DFT results

With DFT (PBEsol), we obtain for Be$_2$Cd$_2$SSe$_3$ [Cm] a theoretical direct band gap of 1.459 eV.
Calculations on AlN [F$\bar{4}$3m] with mBJ yield a theoretical direct band gap of 5.345 eV. When AlN (F-43m) is measured, the smallest direct gap is 5.93 eV (film, spectroscopic ellipsometry).
With DFT (PBEsol), we obtain for I$_2$OSr$_2$ [Ibam] ((100)-plane biaxial strain: +2%, cell clamped out of plane) a theoretical direct band gap of 3.212 eV.
With HSE06 hybrid DFT, we obtain for CaHgO$_2$ [R$\bar{3}$m] (uniaxially strained by +3% along [11$\bar{2}$0]) a theoretical direct band gap of 4.288 eV, an energy difference ΔE with respect to the unstrained lattice of 3.371 meV atom⁻¹ and an applied uniaxial stress (σ > 0 for tension) of 2.185 GPa.